Relaxed structures from a DFT study of interstitial Au in GaAs (F-43m)

They can include metastable forms, forms that only their symmetry keeps from distorting, and reference structures, such as a clean host or a free molecule. Many lattices were held, and may come from another functional.

A supercell with the defect (32 As, 1 Au and 32 Ga atoms, charge +1), relaxed in r2SCAN:
65
Lattice="0 11.3437 0 -11.3437 0 0 0 0 11.3437" pbc="T T T"
Ga -0.043 0.005 0.003
Ga -8.512 2.879 0.003
Ga -2.833 2.859 -0.001
Ga -0.022 5.669 -0.001
Ga -5.511 0.071 0.068
Ga -8.578 8.348 0.068
As -9.896 1.388 1.386
As -1.403 4.239 1.422
As -7.098 4.275 1.43
As -4.206 7.043 1.381
As -1.438 9.935 1.43
As -4.221 1.495 1.493
As -10.002 7.057 1.493
As -7.033 9.87 1.597
Ga -11.316 2.808 2.806
Ga -2.814 5.651 2.841
Ga -8.512 0.005 2.877
Ga -2.833 0.001 2.857
Ga -5.7 2.878 2.875
Ga -8.509 5.669 2.857
Ga -5.555 8.391 2.877
Ga -0.041 8.537 2.875
As -1.403 1.424 4.237
As -9.931 4.239 4.237
As -7.099 1.433 4.272
As -4.253 4.274 4.272
As -7.083 7.082 4.258
As -1.438 7.089 4.272
As -9.94 9.935 4.273
As -4.245 9.919 4.258
Ga -2.814 2.843 5.648
Ga -0.007 5.651 5.648
Ga -0.022 0.001 5.667
Ga -8.509 2.859 5.667
Ga -5.67 5.69 5.688
Ga -8.502 8.512 5.651
Ga -2.854 8.506 5.688
Ga -5.676 11.338 5.65
As -4.206 1.383 7.04
As -9.89 7.043 7.04
As -10.002 1.495 7.055
As -7.083 4.26 7.079
As -1.437 4.274 7.087
As -4.284 7.121 7.119
As -7.102 9.939 7.066
As -1.424 9.919 7.079
Ga -8.577 0.071 8.345
Ga -5.555 2.879 8.389
Ga -0.042 8.391 8.389
Ga -0.041 2.878 8.535
Ga -8.502 5.653 8.51
Ga -2.854 5.69 8.504
Ga -5.705 8.542 8.539
Ga -2.816 11.338 8.51
As -1.438 1.433 9.933
As -7.033 1.599 9.868
As -9.94 4.275 9.933
As -4.245 4.26 9.917
As -7.102 7.069 9.936
As -1.423 7.081 9.917
As -10.106 9.87 9.867
As -4.232 9.939 9.936
Au -7.808 10.644 10.642
Ga -5.676 5.653 11.336
Ga -2.816 8.512 11.336

A supercell with the defect (108 As, 1 Au and 108 Ga atoms, charge +1), relaxed in r2SCAN:
217
Lattice="0 17.0155 0 -17.0155 0 0 0 0 17.0155" pbc="T T T"
Ga -5.667 0.005 0.005
Ga -0.051 0.009 0.008
Ga -14.188 2.887 0.008
Ga -2.852 2.851 0.006
Ga -11.344 5.682 0
Ga -5.669 5.682 0.002
Ga -0.014 5.688 0.006
Ga -14.185 8.504 0.005
Ga -8.503 8.506 0.002
Ga -2.845 8.505 0.002
Ga -11.34 11.314 0.002
Ga -5.67 11.34 0.002
Ga -8.478 14.176 0.002
Ga -2.846 14.181 0
Ga -11.175 0.066 0.065
Ga -14.245 14.012 0.065
As -15.578 1.399 1.399
As -4.259 1.425 1.425
As -1.414 4.25 1.419
As -12.764 4.28 1.433
As -7.081 4.269 1.426
As -15.604 7.095 1.425
As -9.924 7.092 1.419
As -4.248 7.084 1.423
As -12.765 9.918 1.425
As -7.076 9.911 1.418
As -1.434 9.917 1.426
As -9.884 12.72 1.398
As -4.256 12.76 1.419
As -7.082 15.601 1.425
As -1.445 15.6 1.433
As -9.875 1.49 1.49
As -15.669 12.711 1.49
As -12.705 15.541 1.603
Ga -17.005 2.826 2.826
Ga -5.671 2.842 2.842
Ga -8.507 5.68 2.842
Ga -2.831 5.667 2.839
Ga -11.341 8.504 2.842
Ga -5.663 8.499 2.841
Ga -0.006 8.508 2.842
Ga -8.482 11.318 2.845
Ga -2.843 11.344 2.842
Ga -5.668 14.177 2.842
Ga -14.188 0.009 2.887
Ga -2.852 0.006 2.85
Ga -11.366 2.872 2.872
Ga -14.186 5.688 2.85
Ga -14.174 11.318 2.862
Ga -11.228 14.065 2.904
Ga -0.036 14.202 2.872
Ga -8.482 17.011 2.862
As -12.764 1.432 4.281
As -7.081 1.426 4.27
As -1.414 1.419 4.25
As -15.599 4.25 4.25
As -9.924 4.271 4.271
As -4.252 4.257 4.257
As -12.762 7.097 4.264
As -7.088 7.091 4.259
As -1.421 7.088 4.257
As -15.606 9.917 4.27
As -9.922 9.92 4.258
As -4.256 9.923 4.259
As -12.761 12.741 4.277
As -7.085 12.757 4.258
As -1.435 12.759 4.271
As -15.612 15.6 4.281
As -9.905 15.596 4.277
As -4.261 15.598 4.264
Ga -11.344 0 5.682
Ga -5.669 0.002 5.681
Ga -0.014 0.006 5.688
Ga -8.507 2.842 5.679
Ga -2.831 2.839 5.667
Ga -14.186 2.851 5.688
Ga -11.344 5.686 5.685
Ga -5.67 5.674 5.674
Ga -0.003 5.667 5.667
Ga -14.182 8.505 5.681
Ga -8.504 8.507 5.678
Ga -2.838 8.506 5.674
Ga -11.337 11.326 5.689
Ga -5.671 11.34 5.678
Ga -0.006 11.344 5.679
Ga -14.179 14.181 5.682
Ga -8.49 14.173 5.689
Ga -2.85 14.18 5.685
As -15.604 1.425 7.095
As -9.924 1.419 7.092
As -4.248 1.423 7.084
As -12.762 4.264 7.097
As -7.088 4.259 7.092
As -1.421 4.257 7.088
As -15.603 7.084 7.084
As -9.924 7.099 7.099
As -4.256 7.091 7.092
As -12.763 9.919 7.098
As -7.091 9.927 7.095
As -1.423 9.923 7.092
As -15.599 12.76 7.092
As -9.921 12.756 7.092
As -4.263 12.759 7.099
As -12.762 15.598 7.095
As -7.084 15.599 7.098
As -1.428 15.598 7.097
Ga -14.185 0.005 8.503
Ga -8.503 0.002 8.505
Ga -2.845 0.002 8.505
Ga -11.341 2.843 8.504
Ga -5.663 2.841 8.499
Ga -0.006 2.842 8.507
Ga -14.182 5.682 8.505
Ga -8.504 5.678 8.507
Ga -2.838 5.674 8.506
Ga -11.34 8.516 8.515
Ga -5.672 8.509 8.508
Ga -0.005 8.499 8.499
Ga -14.181 11.34 8.505
Ga -8.507 11.343 8.514
Ga -2.842 11.34 8.507
Ga -11.339 14.175 8.503
Ga -5.679 14.177 8.515
Ga -0.006 14.177 8.504
As -12.765 1.425 9.918
As -7.076 1.418 9.912
As -1.434 1.426 9.917
As -15.606 4.269 9.917
As -9.922 4.257 9.921
As -4.256 4.259 9.924
As -12.763 7.097 9.92
As -7.091 7.095 9.927
As -1.423 7.091 9.924
As -15.598 9.911 9.912
As -9.927 9.935 9.935
As -4.259 9.927 9.927
As -12.758 12.756 9.917
As -7.099 12.763 9.935
As -1.422 12.757 9.921
As -15.605 15.601 9.918
As -9.921 15.594 9.917
As -4.262 15.599 9.92
Ga -11.34 0.002 11.314
Ga -5.67 0.002 11.339
Ga -8.482 2.845 11.318
Ga -2.843 2.842 11.343
Ga -14.174 2.862 11.318
Ga -11.337 5.689 11.326
Ga -5.671 5.678 11.34
Ga -0.006 5.68 11.343
Ga -14.181 8.506 11.339
Ga -8.507 8.514 11.343
Ga -2.842 8.507 11.34
Ga -5.678 11.343 11.343
Ga -0.009 11.318 11.318
Ga -14.181 14.176 11.314
Ga -2.853 14.173 11.326
Ga -0.026 17.011 11.318
Ga -11.345 11.352 11.352
Ga -8.516 14.181 11.352
As -9.884 1.397 12.72
As -15.669 1.49 12.711
As -12.761 4.277 12.741
As -15.577 12.72 12.72
As -12.769 15.605 12.729
As -1.441 15.596 12.741
As -4.256 1.419 12.76
As -7.085 4.257 12.758
As -1.435 4.271 12.76
As -15.599 7.092 12.76
As -9.921 7.092 12.757
As -4.263 7.099 12.76
As -12.758 9.916 12.757
As -7.099 9.935 12.763
As -1.422 9.92 12.758
As -9.946 12.782 12.782
As -4.256 12.756 12.757
As -7.081 15.594 12.757
Ga -14.245 0.066 14.011
Ga -11.228 2.905 14.064
Ga -0.069 14.065 14.064
Ga -8.478 0.002 14.176
Ga -2.846 0 14.18
Ga -5.668 2.843 14.177
Ga -0.036 2.872 14.202
Ga -14.179 5.682 14.18
Ga -8.49 5.689 14.173
Ga -2.85 5.686 14.18
Ga -11.339 8.503 14.175
Ga -5.679 8.516 14.176
Ga -0.006 8.504 14.177
Ga -14.181 11.314 14.176
Ga -2.853 11.326 14.173
Ga -8.516 11.352 14.181
Ga -11.369 14.205 14.205
Ga -5.667 14.175 14.175
As -12.705 1.603 15.541
As -15.783 15.541 15.541
As -7.082 1.425 15.601
As -1.445 1.432 15.6
As -15.612 4.28 15.6
As -9.905 4.277 15.597
As -4.261 4.264 15.598
As -12.762 7.095 15.598
As -7.084 7.097 15.599
As -1.428 7.097 15.598
As -15.605 9.918 15.601
As -9.921 9.916 15.594
As -4.262 9.919 15.599
As -12.769 12.729 15.605
As -1.441 12.741 15.597
As -7.081 12.756 15.594
As -9.893 15.605 15.605
As -4.259 15.598 15.598
Au -13.482 16.318 16.318
Ga -8.482 2.862 17.01
Ga -0.026 11.318 17.01

A supercell with the defect (32 As, 1 Au and 32 Ga atoms, charge +1), relaxed in HSE06 with r2SCAN's correction to the forces for the k-mesh:
65
Lattice="0 11.3332 0 -11.3332 0 0 0 0 11.3332" pbc="T T T"
Ga -0.043 0.006 0.008
Ga -8.507 2.875 0.008
Ga -2.832 2.858 0.003
Ga -0.026 5.664 0.003
Ga -5.506 0.077 0.075
Ga -8.578 8.337 0.078
As -9.89 1.39 1.391
As -1.405 4.238 1.425
As -7.094 4.271 1.432
As -4.206 7.039 1.384
As -1.438 9.928 1.432
As -4.216 1.498 1.498
As -9.999 7.048 1.499
As -7.031 9.863 1.593
Ga -11.31 2.809 2.81
Ga -2.816 5.648 2.844
Ga -8.508 0.006 2.877
Ga -2.832 0.002 2.859
Ga -5.698 2.877 2.878
Ga -8.503 5.664 2.86
Ga -5.555 8.388 2.876
Ga -0.045 8.53 2.878
As -1.405 1.424 4.238
As -9.924 4.238 4.239
As -7.094 1.432 4.272
As -4.252 4.273 4.273
As -7.079 7.078 4.257
As -1.439 7.085 4.273
As -9.932 9.928 4.272
As -4.244 9.912 4.258
Ga -2.816 2.842 5.649
Ga -0.01 5.648 5.649
Ga -0.026 0.001 5.666
Ga -8.503 2.858 5.666
Ga -5.669 5.687 5.688
Ga -8.497 8.506 5.65
Ga -2.855 8.5 5.689
Ga -5.674 11.329 5.65
As -4.206 1.384 7.039
As -9.998 1.498 7.05
As -9.884 7.039 7.039
As -7.079 4.258 7.078
As -1.439 4.273 7.085
As -4.284 7.117 7.117
As -7.099 9.932 7.065
As -1.425 9.912 7.078
Ga -8.575 0.077 8.339
Ga -5.554 2.877 8.388
Ga -0.043 8.387 8.388
Ga -0.045 2.877 8.531
Ga -8.497 5.649 8.508
Ga -2.855 5.687 8.502
Ga -5.704 8.536 8.537
Ga -2.817 11.329 8.508
As -1.438 1.432 9.928
As -7.03 1.594 9.863
As -9.932 4.271 9.928
As -4.244 4.258 9.913
As -7.1 7.065 9.933
As -1.424 7.078 9.912
As -10.094 9.863 9.865
As -4.232 9.933 9.933
Au -7.797 10.628 10.63
Ga -5.674 5.649 11.33
Ga -2.817 8.506 11.33

A supercell with the defect (32 As, 1 Au and 32 Ga atoms, charge +1), relaxed in PBEsol with r2SCAN's correction to the forces for the k-mesh:
65
Lattice="0 11.3667 0 -11.3667 0 0 0 0 11.3667" pbc="T T T"
Ga -0.041 0.001 0.002
Ga -8.529 2.883 0.004
Ga -2.843 2.865 0.005
Ga -0.026 5.684 0.005
Ga -5.533 0.08 0.079
Ga -8.605 8.371 0.08
As -9.91 1.385 1.385
As -1.404 4.245 1.429
As -7.117 4.287 1.437
As -4.207 7.05 1.378
As -1.444 9.961 1.437
As -4.233 1.509 1.508
As -10.034 7.074 1.509
As -7.046 9.885 1.598
Ga -11.334 2.806 2.809
Ga -8.527 0.001 2.883
Ga -2.843 0.005 2.868
Ga -5.719 2.891 2.893
Ga -8.53 5.684 2.868
Ga -2.819 5.658 2.852
Ga -5.558 8.398 2.881
Ga -0.051 8.56 2.892
As -1.406 1.43 4.247
As -9.953 4.245 4.246
As -7.117 1.436 4.286
As -4.265 4.29 4.289
As -7.1 7.101 4.268
As -1.446 7.105 4.288
As -4.257 9.94 4.267
As -9.962 9.961 4.285
Ga -0.026 0.004 5.685
Ga -8.53 2.865 5.685
Ga -2.82 2.853 5.662
Ga -5.686 5.709 5.71
Ga -0.011 5.658 5.66
Ga -8.519 8.537 5.666
Ga -2.867 8.524 5.709
Ga -5.694 11.357 5.665
As -4.208 1.378 7.05
As -9.903 7.049 7.049
As -10.033 1.509 7.075
As -7.098 4.267 7.1
As -1.447 4.29 7.107
As -4.305 7.146 7.146
As -1.426 9.94 7.099
As -7.125 9.967 7.091
Ga -8.604 0.079 8.375
Ga -5.559 2.879 8.4
Ga -0.039 8.398 8.4
Ga -8.518 5.664 8.536
Ga -2.868 5.709 8.528
Ga -2.824 11.357 8.536
Ga -0.051 2.891 8.561
Ga -5.73 8.57 8.572
As -7.045 1.6 9.887
As -4.258 4.267 9.94
As -1.426 7.101 9.941
As -10.124 9.885 9.888
As -1.444 1.436 9.958
As -9.962 4.287 9.959
As -7.124 7.09 9.966
As -4.25 9.967 9.967
Au -7.836 10.676 10.678
Ga -5.694 5.664 11.36
Ga -2.824 8.537 11.361
